PuPt (Cmcm): calculated and measured properties

Net moment: calculated: DFT-r2SCAN 0 μB/atom; HLE17 2.971 μB/atom; PBEsol+SOC 2.406 μB/atom; LDA (VWN) 2.652 μB/atom; DFT-PBEsol 2.686 μB/atom; DFT (LDA) 2.607 μB/atom; DFT-HSE06 2.673 μB/atom | measured: 0.11 μB (saturation moment per atom, magnetisation); 0.1 μB (saturation moment per atom, CrB type, approximate, magnetization)